Calculated properties

Within MACE-MPA-0 (machine-learned potential), Ca2OsGaO6 [Fm-3m, no. 225] (remark: not the ground state; without LO-TO splitting) is found to have a highest phonon wavenumber at q = 0 (without LO–TO splitting) of 837 cm⁻¹. HfSnO4 [Cmmm, no. 65] (biaxially strained by +1% in the (001) plane) was studied in DFT (LDA) (remark: without LO-TO splitting), where its highest phonon wavenumber at q = 0 (without LO–TO splitting) equals 758 cm⁻¹. Fe4Co3Pt [Im-3m] was studied in DFT-PBEsol (remark: without LO-TO splitting), where its highest phonon wavenumber at q = 0 (without LO–TO splitting) equals 317 cm⁻¹. In3Ga2AlN6 [Cm, no. 8] was studied in SevenNet-0 (machine-learned potential) (remark: without LO-TO splitting), where its highest phonon wavenumber at q = 0 (without LO–TO splitting) equals 640 cm⁻¹. Within DFT-PBEsol, SmMn2Si2 [I4/mmm] (-2% biaxial strain in the (001) plane) (remark: without LO-TO splitting) is found to have a highest phonon wavenumber at q = 0 (without LO–TO splitting) of 398 cm⁻¹. scandium tantalate (ScTaO4) [Pnc2, no. 30] (ε_[001] = +1.6%, uniaxial) was studied in DFT-PBEsol (remark: without LO-TO splitting), where its highest phonon wavenumber at q = 0 (without LO–TO splitting) equals 838 cm⁻¹. Ru3Ni2 [P4/mmm] was studied in SevenNet-0 (machine-learned potential) (remark: without LO-TO splitting), where its highest phonon wavenumber at q = 0 (without LO–TO splitting) equals 249 cm⁻¹. Within MACE-MPA-0 (machine-learned potential), tantalum arsenide (TaAs) [I4_1md, no. 109] (remark: without LO-TO splitting) is found to have a highest phonon wavenumber at q = 0 (without LO–TO splitting) of 257 cm⁻¹. As measured, it has a highest zone-centre phonon of 260.9 cm⁻¹ (non-centrosymmetric body-centred tetragonal, single crystal, 300 K, polarized Raman scattering).